Measurements on SnFeMn2 (alloy, P63/mmc) find a saturation moment per atom of 1.045 μB (5 K, neutron powder diffraction). Calculations on SnFeMn2 (P4/mmm, No. 123) with LDA yield a magnetization M of 1.5 Bohr magnetons per atom.